According to GGA-PBEsol, Hf1 N4 Zr3 [#221] has an electrical resistivity at 300 K of 10.9 uOhm cm.

At the TASK level, MgZnGe2As4 [Pc] shows a calculated direct band gap of 1.395 eV.

According to rev-vdW-DF2, Nb1 Re1 Ta2 [#225] has a ΔH_f of -0.25 eV per atom.

At the PBE0-1/3+SOC level, Be2 Mg1 S2 Se1 [#9] (ε_[001] = -1.2%, uniaxial) shows a calculated direct band gap of 5.158 eV, an E(ε) − E(0) of 0.851 meV/atom and an applied uniaxial stress (σ > 0 for tension) of -1.280 GPa.

According to GGA-PBEsol, I4 Na2 Pb1 [#65] (under biaxial strain of -2.4% in the (001) plane) has a calculated direct band gap of 2.877 eV.

According to MACE-MPA-0 (machine-learned potential), IrCoSi2 [P21] has a G_H of 109.0 GPa, an isotropic Young's modulus in the Voigt–Reuss–Hill (VRH) scheme of 287.9 GPa, a Voigt-Reuss-Hill Poisson ratio ν_VRH of 0.321, a polycrystalline P-wave velocity of 6.263 km/s, a transverse acoustic velocity v_T in polycrystalline form of 3.217 km/s and an elastic Debye temperature θ_D of 467.1 K.

At the SevenNet-0 (machine-learned potential) level, Ta2NiSi2 [Immm] shows a ΔH_f of -0.64 eV per atom.

According to GGA-PBEsol, half-Heusler TiPtGe [#216] has a bulk modulus B of 168 GPa.

At the r²SCAN level, As2 Ca1 [#63] (remark: doubtful) shows a DOS near E_F (about ±0.2 eV) of 0.179 states/eV per atom.

According to LDA, Ga2 N4 Sn1 Zn1 [#121] has an electron effective mass of 0.10 m₀.

According to optB88-vdW, thortveitite-type scandium pyrogermanate has a volume per atom of 12.7 Å³ per atom.

According to r²SCAN, Ba1 F6 W1 [#225] (ε_[001] = -2%, uniaxial) has a frequency of the lowest Γ-point optical mode (negative values denote imaginary frequencies) of -41.06 cm⁻¹.

At the r2SCAN-L level, Hg4Zn4S7Se [P3m1] (remark: doubtful: it includes the strain energy of another functional's geometry) shows a ΔH_f of -0.50 eV per atom.

According to GGA-PBEsol, Ag1 Al2 Cu1 O4 [#187] has a C33 of 537.3 GPa, a C44 of 25.84 GPa and a Voigt-Reuss-Hill Poisson ratio ν_VRH of 0.324.

At the SevenNet-l3i5+D3(BJ) (machine-learned potential) level, C2 O6 Sr1 Zn1 [#148] (under biaxial strain of -0.75% in the (10-10) plane) shows an E(ε) − E(0) of 0.472 meV/atom and a half-trace of the in-plane stress tensor (compression negative) of -0.853 GPa.

According to r²SCAN, Cs1 F7 La1 Lu1 [#38] has a volume per atom of 18.9 Å³ per atom.

At the PET-OMAD-S (machine-learned potential) level, Sn1 Ti5 [#65] (remark: doubtful: it relaxed to a cell whose proportions differ from the given one's by over 8%) shows a frequency of the lowest Γ-point optical mode (negative values denote imaginary frequencies) of 126.7 cm⁻¹.

At the MACE-MPA-0+D3(BJ) (machine-learned potential) level, TaNbO2I4 [Cm] (remark: doubtful: the cell and its end members may not have kept one structure) shows a mixing enthalpy with respect to C2/m TaOI2 and C2/m NbOI2 of 0.752 meV/atom.

At the GGA-PBEsol level, Fe2BiSbO8 [Immm] (+2.4% uniaxial strain along [100], other dimensions held) shows a frequency of the lowest Γ-point optical mode (negative values denote imaginary frequencies) of 37.19 cm⁻¹.

At the r²SCAN level, Mo1 Si8 V1 W2 [#123] shows a DOS near E_F (about ±0.4 eV) of 0.215 states/eV per atom.

At the LDA level, Mn2 Os1 Sn1 [#216] (remark: doubtful) shows a net magnetization of 0.51 μ_B/atom.

At the r²SCAN level, As3 Cs2 Mg4 Na2 P1 [#107] shows a volume per atom of 28.7 Å³ per atom.

At the rVV10 level, As1 F4 O4 Sb3 [#1] shows a hole conductivity effective mass (directional harmonic mean) of 1.886 m₀, a G_H of 10.81 GPa, an isotropic Young's modulus in the Voigt–Reuss–Hill (VRH) scheme of 26.65 GPa, a highest phonon frequency at q = 0 for the cell used in the calculation of 679.1 cm⁻¹, a mixing enthalpy with respect to P21 AsOF and P21 SbOF of 4.151 meV/atom and a Voigt-Reuss-Hill Poisson ratio ν_VRH of 0.232.

At the r²SCAN level, Nb1 W1 [#227] (with the lattice vectors of TaNb) shows an average nearest-neighbor distance of 2.861 Å and an average of the 8 shortest interatomic distances from the W site of 2.861 Å.

According to rSCAN, Cu1 La1 [#194] (with the lattice vectors of LaIr) (remark: doubtful) has a mean Fermi speed of 2.714 10⁵ m/s.

According to GGA-PBEsol, Cs1 I1 O6 Si1 [#149] has a bulk modulus B of 65 GPa.

According to PET-OMAD-S (machine-learned potential), hexagonal osmium diboride has a volume per atom of 8.9 Å³ per atom. Measurements on OsB2 (Pmmn) find a volume of 9.18 Å³/atom (diffraction).

According to HSE, Pd1 Ti1 Zr1 [#129] (under biaxial strain of -1.6% in the (001) plane) has a frequency of the lowest Γ-point optical mode (negative values denote imaginary frequencies) of 78.78 cm⁻¹.

According to HISS, Mo2 V1 [#139] has a frequency of the lowest Γ-point optical mode (negative values denote imaginary frequencies) of 200.4 cm⁻¹.

At the BEEF-vdW level, ZrIrCuIn [F-43m] shows a DOS near E_F (about ±0.2 eV) of 0.740 states/eV per atom, a mean Fermi speed of 3.592 10⁵ m/s, a free-carrier plasma energy averaged over all directions of 4.024 eV and an orientation-averaged ρλ product of 12.24 10⁻¹⁶ Ω m².

According to HSE, Mg1 N1 Sc1 Y2 [#123] has a bulk modulus B of 83 GPa.

According to GGA-PBEsol, MgCu2SnSe4 [I-4] (+1.5% shear strain between [110] and [001]) has a frequency of the lowest Γ-point optical mode (negative values denote imaginary frequencies) of 56.05 cm⁻¹.